Computed values

- NaBiZr2O6 [R3]: HSE06 (remark: doubtful: two programs disagree under PBEsol) formation energy per atom -2.67 eV atom⁻¹
- monoclinic SnPtS₂TeSe [#12]: r2SCAN+D3(BJ) highest Gamma-point phonon wavenumber of the calculated cell 313.0 cm^-1, SnPtS₂Te₂–SnPtS₂Se₂ mixing energy (P2/m endmembers as reference) -0.478 meV/atom
- orthorhombic NbCr₃ [#71], on the lattice of VCr3: revTPSS D(E) averaged from about 0.2 eV below to about 0.2 eV above E_F 0.578 states/eV per atom, mean Fermi velocity ⟨v_F⟩ 5.614 10⁵ m/s
- monoclinic VNO [#14], on the lattice of NbNO: B1WC calculated band-gap energy 1.18 eV
- KAgO2 [C2/c], +1% biaxial strain in the (001) plane: r²SCAN strain energy 0.620 meV/atom, mean in-plane stress σ_∥ (positive = tensile) 0.491 GPa
- cubic Mg₂Ta₂O₇ [#227]: r²SCAN m_e* 0.53 m_e
- hexagonal TiPtIn [#194]: HSE06 (remark: without LO-TO splitting) highest-frequency Γ mode without LO–TO splitting 221 cm^-1
- rhombohedral In₃B₄P₄As₃ [#160]: r²SCAN D(E) averaged from about 0.4 eV below to about 0.4 eV above E_F 0.172 states/eV per atom
- orthorhombic La₄CuIn₃ [#25], -1% uniaxial strain along [010]: HISS+SOC average volume per atom 31.3 Å³/atom
- tetragonal MgTe [#136]: LDA average volume per atom 33.9 Å³/atom [expt.: MgTe (P63mc): volume 33.00 Å³/atom (diffraction)]
- tetragonal LiCd₂AlS₄ [#121]: r²SCAN (remark: without LO-TO splitting) highest-frequency Γ mode without LO–TO splitting 432 cm^-1
- rhombohedral Sn₃PO₄F₃ [#146]: PBEsol formation energy per atom -2.05 eV atom⁻¹
- HfGe3O8 [Cmmm]: HSE06 calculated band-gap energy 3.86 eV
- trigonal NaBaLaBr₆ [#143]: PBEsol elastic stiffness coefficient c33 44.43 GPa, elastic stiffness coefficient c44 19.28 GPa, Poisson's ratio (Hill) 0.302, polycrystalline longitudinal sound velocity 3.203 km/s, polycrystalline transverse sound velocity 1.705 km/s, θ_D from elastic constants 183.5 K
- hexagonal MoVTe₄ [#187]: PBEsol (remark: doubtful: it includes the strain energy of another functional's geometry) formation energy per atom -0.24 eV atom⁻¹
- rhombohedral perovskite LaCuO₃, -0.5% biaxial strain in the (10-10) plane: r²SCAN (remark: without LO-TO splitting) highest-frequency Γ mode without LO–TO splitting 599 cm^-1
- monoclinic Rb₂HfCl₂I₄ [#12], -0.5% uniaxial strain along [100]: HSE06 calculated direct band gap 3.432 eV
- LaNi2B2C [I4/mmm], on the lattice of LaIr2B2C: MACE-MPA-0 (machine-learned potential) frequency of the lowest Γ-point optical mode (negative values denote imaginary frequencies) 87.13 cm^-1
- La3YIn4O12 [Pm]: SevenNet-0 (machine-learned potential) bulk modulus 137 GPa
- trigonal MoVS₂Se₂ [#156], at 4 GPa: PBEsol+SOC D(E) averaged from about 0.2 eV below to about 0.2 eV above E_F 0.360 states/eV per atom, maximum atom-resolved spin moment 0.625 μB, largest orbital moment magnitude on any atom 0.002 μB
- rhombohedral SnB₂TiO₆ [#148], -1.6% biaxial strain in the (11-20) plane: PBEsol frequency of the lowest Γ-point optical mode (negative values denote imaginary frequencies) 57.70 cm^-1, average electronic part of the relative permittivity 6.075, directionally averaged long-wavelength refractive index 2.465
- SrCuSi [P63/mmc]: HSE03 average volume per atom 23.0 Å³/atom
- orthorhombic Mg₂La₃In [#65]: PET-OMat-S (machine-learned potential) frequency of the lowest Γ-point optical mode (negative values denote imaginary frequencies) 22.95 cm^-1
- cubic Rb₂ScO₆Cl [#225]: MACE-MPA-0 (machine-learned potential) frequency of the lowest Γ-point optical mode (negative values denote imaginary frequencies) -455.2 cm^-1